Simulation summary

formula & symmetry & theory & remark & energy of formation [eV per atom] & experimental value \\
\hline
Nb3Se5Cl7 & P21/m & revTPSS & it relaxed far from the starting structure & -1.04 & - \\
LiAlSi2O6 & C2/c & DFT (r2SCAN) & - & -3.03 & formation enthalpy = -730.1 kcal/mol (α spodumene, 298 K) \\
LiCa3OsO6 & R-3c & PBE0 & - & -2.36 & - \\
Pd2ZrIn & Fm-3m & PET-OMat (a learned potential that was trained on PBE), at its own relaxed structure and not DFT's & - & -0.70 & - \\
CrB-type NbB & - & RPBE & - & -0.79 & - \\
inverse spinel Fe2TiO4 & Imma & vdW-DF2 & - & -2.15 & Fe2TiO4 (ulvöspinel, Fd-3m): formation enthalpy = -1493.8 kJ/mol (298.15 K) \\
matlockite-type BaClF & - & optB88-vdW & - & -3.59 & - \\
1T-ZrSe2 & P-3m1 & DFT (PBEsol) & - & -1.35 & - \\
CsCl-type TmCd & - & hybrid DFT (HSE06) & - & -0.34 & - \\
monoclinic ZrO2 & P21/c & revPBE+D3 & - & -3.38 & formation enthalpy = -1080 kJ/mol (monoclinic, 298 K) \\
BaV2O5(SeO3) & Pnma & DFT (PBEsol) & - & -2.20 & - \\
Fe3P & I-4 & OFR2 & - & -0.29 & formation enthalpy = -164 kJ/mol (298 K) \\
Hf2InC MAX phase & P63/mmc & PBE+D3 & - & -0.74 & - \\
full-Heusler Co2MnGe & - & revPBE+D3 & - & -0.34 & formation enthalpy = -127 kJ/mol (give or take 0.031, at 298 K, by direct synthesis calorimetry) \\
B2 IrAl & Pm-3m & PET-OMat (a learned potential that was trained on PBE), at its own relaxed structure and not DFT's & - & -0.95 & formation enthalpy = -185 kJ/mol (give or take 0.018, by direct synthesis calorimetry) \\
VCl3 & R-3 & DFT (PBEsol) & - & -1.31 & formation enthalpy = -580.8 kJ/mol (298 K, standard value quoted from the CRC Handbook) \\
La5Si3 & I4/mcm & BEEF-vdW & - & -0.59 & - \\
NdAlGe & I41md & rVV10 & - & -0.63 & - \\
perovskite SmCrO3 & - & BLYP & - & -2.88 & - \\
Mo2C & Pbcn & revPBE & - & -0.12 & formation enthalpy = -52.3 kJ/mol, or -0.181 eV/atom (orthorhombic, 298 K) \\
rock salt RbI & Fm-3m & vdW-DF2 & - & -1.62 & formation enthalpy = -328.4 kJ/mol (298 K) \\
CaI2 & P-3m1 & vdW-DF-cx & - & -1.66 & formation enthalpy = -127.8 kcal/mol \\
Cs2AgBiBr6 double perovskite & - & r2SCAN+D4 & - & -1.29 & - \\
K2Ce(PO4)2 & I41/amd & HSEsol & - & -2.75 & - \\
MnGa4 & Im-3m & optB86b-vdW & - & -0.18 & - \\
elpasolite Cs2AgInCl6 & - & BEEF-vdW & - & -1.56 & - \\
L12 Mn3Ir & Pm-3m & vdW-DF2 & - & -0.21 & - \\
B20 ReSi & - & DFT (PBE) & - & -0.28 & formation enthalpy = -42.6 kJ/mol (298 K) \\
HoB2 & P6/mmm & AM05 & - & -0.64 & - \\
double perovskite Ba2MgWO6 & - & PBE+D3 & - & -2.84 & - \\
NaB3O5 & P21/c & r2SCAN0 & - & -2.60 & formation enthalpy = -2299.1 kJ/mol (monoclinic, 298 K) \\
MnSn2 & I4/mcm & BLYP & - & 0.23 & formation enthalpy = -27.4 kJ/mol (tetragonal, 298 K) \\